Formula  Symmetry  System  measured  Functional  Remark  Result
As1 Ba2 Hg1 Sb1  P21/m, monoclinic  -  -  r2SCAN meta-GGA  -  formation energy -1.0 eV atom⁻¹
Na2 Nb2 S1 Se3  P3m1, trigonal  -  -  PET-OMAD-S (machine-learned potential)  -  C44 37.07 GPa; Voigt-Reuss-Hill Poisson ratio ν_VRH 0.249; longitudinal wave speed c_L in a polycrystal 4.752 km/s; v_t (polycrystal) 2.747 km/s; Debye characteristic temperature from elastic data 338.0 K
TaW3S4Se4  Cm  -  -  DFT-LDA  doubtful: it includes the strain energy of another functional's geometry  formation energy -0.8 eV atom⁻¹
Cu3 Rh1 Zr4  R-3m, rhombohedral  neutral zirconium vacancy (14-fold site), supercell of 32 atoms  -  BEEF-vdW  -  density of electronic states g(E) within roughly 0.4 eV on either side of the Fermi level 0.888 states/eV per atom
La1 Mn1 N1 P1  P4/nmm, tetragonal  neutral phosphorus vacancy, supercell size: 32 atoms, reference: pure elements  -  DFT (PBEsol)  -  defect formation enthalpy ΔH_f 5.5 eV
CuAl2-type Ta2Ni  I4/mcm  As substituting for Ni, 1 in 8  -  MS0  doubtful: it includes the strain energy of another functional's geometry  energy of substitution -0.9 eV
Ga1 Rh7  Fm-3m, cubic  -  -  TM  -  density of electronic states g(E) within roughly 0.4 eV on either side of the Fermi level 1.042 states/eV per atom
La2FePdO6  R-3  (11-20) surface, 11.3 Å film  -  r2SCAN meta-GGA  not the ground state  E_vac − E_F 4.9 eV
C3 N4 Zr7  Cm, monoclinic  arsenic atom occupying a nitrogen lattice site (site 2 of 4), 1 out of 12  -  DFT (PBEsol)  -  density of electronic states g(E) within roughly 0.4 eV on either side of the Fermi level 0.261 states/eV per atom
scheelite CaWO4  -  -  -  BLYP  -  computed max. energy gap near E_F 4.206 eV; computed highest occupied to lowest unoccupied eigenvalue gap 4.206 eV
Cl6 Li2 Os1  R-3, rhombohedral  nanosheet, 1 layer thick  -  r2SCAN meta-GGA  doubtful: the run may have ended in a false, metastable or unconverged electronic or spin state  computed VBM–CBM gap 0.0 eV
O3 Se1 Sr1  P21/m, monoclinic  (001) surface plane, 18.7 Å thick  -  HSE06 hybrid DFT  -  surface energy 0.2 J m⁻²
S2 Ta1  R-3m, rhombohedral  -  -  DFT-LDA  -  density of electronic states g(E) within roughly 0.4 eV on either side of the Fermi level 0.456 states/eV per atom
Li1 Rh1 Sn1 Zr1  F-43m, cubic  nickel atom occupying a rhodium lattice site, 1 out of 8  -  DFT (PBEsol)  -  energy of substitution 1.6 eV
Cu3SbS4  Pmn21  Hf substituting for Sb, 1 in 4  -  DFT-LDA  -  density of electronic states g(E) within roughly 0.4 eV on either side of the Fermi level 0.352 states/eV per atom
Ti2Zn5Sn  Pbam  Ag substituting for Zn (site 3 of 3), 1 in 20  -  DFT (PBEsol)  -  energy of substitution 0.5 eV
S1 Sc5 Se4  I4/m, tetragonal  -  -  r²SCAN+SOC  -  density of electronic states g(E) within roughly 0.2 eV on either side of the Fermi level 0.412 states/eV per atom
Fe3 N1 Pt1  Pm-3m, cubic  carbon atom occupying a nitrogen lattice site, x_C = 12.5%  -  HSEsol  -  net spin magnetisation per cell 74.51 μB; largest local magnetic moment (spin contribution) 3.021 μB
Bi1 Se1 Y1  P4/nmm, tetragonal  (100) surface plane, 4.2 Å thick  -  HSE06 hybrid DFT  -  computed VBM–CBM gap 1.4 eV
Cd1 Na2 O4 Pb1  P2/m, monoclinic  aluminum atom occupying a lead lattice site, 1 out of 4  -  r2SCAN meta-GGA  -  net spin magnetisation per cell 1 μB; largest local magnetic moment (spin contribution) 0.232 μB
Pt2 S1 Se1  P-4m2, tetragonal  neutral sulfur vacancy, supercell size: 32 atoms, reference: pure elements  -  MACE-MPA-0 (machine-learned potential)  -  defect formation enthalpy ΔH_f 3.1 eV
K1 Nb3 O9 Rb2  P3m1, trigonal  -  -  DFT-LDA  -  formation energy -2.9 eV atom⁻¹
Mo4 Nb1 P6 Ta1  P-6m2, hexagonal  neutral molybdenum on the niobium site, supercell size: 48 atoms, reference: pure elements  -  r2SCAN meta-GGA  -  defect formation enthalpy ΔH_f 0.7 eV
LaY4Al5  P4/mmm  neutral Y-on-Al antisite (14-fold site), 40-atom cell, from the pure elements  -  DFT-LDA  doubtful: it includes the strain energy of another functional's geometry  defect formation enthalpy ΔH_f 1.2 eV
Hf1 Ni6 Sn1  P4/mmm, tetragonal  cadmium atom occupying a tin lattice site, 1 out of 4  -  DFT (PBEsol)  doubtful: the average over energy may be far from the value at the Fermi level itself, and can even change the other way  density of electronic states g(E) within roughly 0.4 eV on either side of the Fermi level 0.733 states/eV per atom
Al1 Co2 Fe1  Fm-3m, cubic  -  CoFe0.5Al0.5 (Pm-3m): ordered moment = 2.68 μB (film, 10 nm, for Fe, 300 K, XMCD sum rules)  AM05  -  density of electronic states g(E) within roughly 0.4 eV on either side of the Fermi level 0.500 states/eV per atom; DOS spin polarization near E_F -13.56 %; largest local magnetic moment (spin contribution) 2.705 μB
Mg2 S2 Se1 Zn1  Cmc21, orthorhombic  copper atom occupying a zinc lattice site, 1 out of 8  -  r2SCAN meta-GGA  -  energy of substitution 2.1 eV
TiVInC  P63mc  (11-20) surface, 7.6 Å film  -  DFT (PBEsol)  -  average nearest-neighbor distance ⟨d_NN⟩ 2.186 Å; extent of the slab's atomic coordinates along the surface normal 6.267 Å; closest atom–atom distance 1.893 Å
Cs2IrOCl5  Cmcm  (001) surface, 17.3 Å film  -  DFT (PBEsol)  -  E_vac − E_CBM 5.3 eV
Co1 Mn1 Se2  P-4m2, tetragonal  -  -  r²SCAN+rVV10  doubtful: it includes the strain energy of another functional's geometry  formation energy -0.3 eV atom⁻¹
VW2Ge3Si3  I4mm  (110) surface, 4.6 Å film  -  DFT (PBEsol)  -  density of electronic states g(E) within roughly 0.2 eV on either side of the Fermi level 0.640 states/eV per atom
InPb2I5  Fmmm  neutral I vacancy (14-fold site), 32-atom cell  -  r2SCAN meta-GGA  -  average outward displacement of the defect's nearest neighbors -0.135 Å; max. displacement of host atoms 0.345 Å